{"compound": "monoclinic RuPd3Ge2Si2", "space_group": "Pm, no. 6", "method": "AM05", "electronic density of states near the Fermi level (within about 0.2 eV) [states/eV per atom]": 0.275}
{"compound": "hexagonal MoSSe", "space_group": "P63mc, no. 186", "system": "+2.4% biaxial strain in the (0001) plane", "method": "MACE-MPA-0+D3(BJ) (machine-learned potential)", "remark": "without LO-TO splitting", "highest Γ-point phonon frequency [cm^-1]": 417, "measured": "MoSSe (P3m1): highest zone-centre phonon = 442 cm⁻¹ (film, 1 layer, 10 K, Raman)"}
{"compound": "tetradymite-type Sb2SeTe2", "space_group": "R-3m, no. 166", "system": "-0.8% biaxial strain in the (0001) plane", "method": "PBE+D3(BJ)", "lowest zone-center optical phonon frequency (negative if imaginary) [cm^-1]": 49.53}
{"compound": "orthorhombic iron nickel boride Fe2NiB3", "space_group": "Cmcm, no. 63", "system": "-4.5% biaxial strain in the (001) plane", "method": "DFT-r2SCAN", "total magnetic moment per atom [Bohr magnetons per atom]": 0.25}
{"compound": "BiNbSe4", "space_group": "Cmmm", "method": "DFT-r2SCAN", "atomic volume [Å^3/atom]": 28.2}
{"compound": "SnSSe", "system": "2D sheet", "method": "DFT-PBEsol", "electron affinity χ [eV]": 5.43}
{"compound": "CuPt-type GaInAs2", "method": "DFT-PBE", "bulk modulus B_0 [GPa]": 53}
{"compound": "Ge2SnN4", "space_group": "R3m", "method": "PET-OMAD-S (machine-learned potential)", "remark": "without LO-TO splitting", "highest Γ-point phonon frequency [cm^-1]": 840}
{"compound": "orthorhombic indium yttrium aluminum nitride InYAl2N4", "space_group": "Pmm2, no. 25", "method": "DFT (LDA)", "directionally averaged hole effective mass (harmonic mean) [m0]": 0.208}
{"compound": "monoclinic lead zirconium titanium oxide Pb3ZrTi2O9", "space_group": "Pm, no. 6", "method": "SevenNet-l3i5+D3(BJ) (machine-learned potential)", "lowest zone-center optical phonon frequency (negative if imaginary) [cm^-1]": 37.39}
{"compound": "zinc-blende GaN", "system": "+3% biaxial strain in the (001) plane, other dimensions held", "method": "DFT-r2SCAN", "calculated band gap [eV]": 1.68, "measured": "unstrained GaN (cubic, F-43m): band gap = 3.3 eV"}
{"compound": "hexagonal intermetallic CaMg14Nb", "space_group": "P-6m2, no. 187", "system": "+0.8% biaxial strain in the (0001) plane", "method": "PET-OMat-S (machine-learned potential)", "atomic volume [Å^3/atom]": 23.4}
{"compound": "HfO2", "space_group": "P6422", "method": "HSE06@PBE", "calculated band gap [eV]": 5.98, "measured": "HfO2 (phase not stated): band gap = 5.65 eV (indirect)"}
{"compound": "cubic BiZrBaNaO6", "space_group": "F-43m, no. 216", "system": "+2.4% biaxial strain in the (001) plane", "method": "DFT-PBE", "CBM effective mass [m0]": 0.33}
{"compound": "monoclinic lutetium aluminum oxide LuAlO3", "space_group": "Cm, no. 8", "method": "DFT-PBE", "remark": "doubtful", "calculated lowest direct band-gap energy E_dir [eV]": 4.123}
{"compound": "Li2MgMnPd4", "space_group": "R-3m", "system": "-1.2% biaxial strain in the (0001) plane", "method": "DFT-PBEsol", "strain perpendicular to the (0001) plane [%]": 0.819}
{"compound": "rhombohedral gallium aluminum phosphide Ga3AlP4", "space_group": "R3m, no. 160", "system": "+2.4% biaxial strain in the (0001) plane", "method": "revTPSS", "CBM effective mass [m0]": 0.19}
{"compound": "hexagonal In2SeS", "space_group": "P-6m2, no. 187", "method": "PBE+D3(BJ)", "stiffness matrix element C13 [GPa]": 13.59, "stiffness matrix element C33 [GPa]": 39.85, "stiffness matrix element C44 [GPa]": 9.47, "Voigt-Reuss-Hill Poisson ratio ν_VRH": 0.277}
{"compound": "tetragonal intermetallic NiCu2Zn", "space_group": "P4/mmm, no. 123", "method": "DFT-PBEsol", "atomic volume [Å^3/atom]": 11.4, "measured": "volume = 12.01 Å³/atom (diffraction)"}
{"compound": "orthorhombic MgSO4", "space_group": "Cmcm, no. 63", "system": "+1.6% uniaxial strain along [010]", "method": "DFT-PBEsol", "longest O–neighbour distance in the first coordination sphere [Å]": 1.507, "mean strain normal to the load axis [%]": -0.286}
{"compound": "InGaPSb", "space_group": "P3m1", "system": "-1% biaxial strain in the (0001) plane", "method": "PET-MAD-S 1.6 (machine-learned potential)", "remark": "without LO-TO splitting", "highest Γ-point phonon frequency [cm^-1]": 308}
{"compound": "cubic GeTiO4", "space_group": "F-43m, no. 216", "system": "-4.5% biaxial strain in the (001) plane", "method": "DFT-PBE", "one-third of the trace of the high-frequency dielectric tensor": 2.657, "orientationally averaged refractive index in the long-wavelength limit": 1.630, "refractive index difference n_e − n_o": 0.074}
{"compound": "tetragonal lead zirconium titanium oxide Pb2ZrTiO6", "space_group": "I4mm, no. 107", "system": "+0.75% biaxial strain in the (001) plane", "method": "DFT-PBEsol", "calculated band gap [eV]": 2.17}
{"compound": "HfWMo2N4", "space_group": "P2/m", "method": "SevenNet-l3i5 (machine-learned potential)", "modulus of rigidity (Hill average) [GPa]": 115.0, "Young's modulus E in the Hill approximation [GPa]": 306.3, "Voigt-Reuss-Hill Poisson ratio ν_VRH": 0.332, "longitudinal sound speed in the polycrystalline material [km s⁻¹]": 6.162, "speed of sound (shear waves, polycrystal) [km s⁻¹]": 3.093, "Debye temperature from elastic wave velocities [K]": 471.1}
{"compound": "Fe3NiN", "space_group": "Pm-3m", "system": "+1.5% uniaxial strain along [110], other dimensions held", "method": "DFT-PBEsol", "mean nearest-neighbour (NN) spacing [Å]": 2.025, "shortest Ni–neighbor distance in the first coordination shell [Å]": 2.638, "longest Ni–neighbour distance in the first coordination sphere [Å]": 2.677}
{"compound": "tetragonal strontium titanium oxide SrTiO3", "space_group": "P4mm, no. 99", "method": "DFT-PBEsol", "formation energy from the elements [eV atom⁻¹]": -3.24, "measured": "SrTiO3 (Pm-3m): formation enthalpy = -398.9 kcal/mol"}
{"compound": "trigonal intermetallic NbCo2", "space_group": "P-3m1, no. 164", "method": "DFT-PBE", "atomic volume [Å^3/atom]": 13.7, "measured": "NbCo2 (Fd-3m): volume = 12.95 Å³/atom (diffraction)"}
{"compound": "trigonal HgZn5S3Te3", "space_group": "P3m1, no. 156", "method": "B3LYP", "calculated band gap [eV]": 1.28}
{"compound": "orthorhombic TiGe3O8", "space_group": "Cmmm, no. 65", "method": "DFT-PBE", "atomic volume [Å^3/atom]": 10.2}
{"compound": "hexagonal Pb4SSe3", "space_group": "P-6m2, no. 187", "method": "DFT-r2SCAN", "unit-cell edge length a [Å]": 5.134, "c [Å]": 12.31, "density ρ [g/cc]": 6.486, "mean nearest-neighbour (NN) spacing [Å]": 2.964}
{"compound": "orthorhombic Si2CO6", "space_group": "C222, no. 21", "system": "at 7.5 GPa", "method": "AM05", "calculated lowest direct band-gap energy E_dir [eV]": 6.435}
{"compound": "hexagonal sodium zinc niobium oxide Na2ZnNbO4", "space_group": "P-6m2, no. 187", "system": "on the lattice of Na2ZnVO4", "method": "PW91", "electronic density of states near the Fermi level (within about 0.2 eV) [states/eV per atom]": 0.110}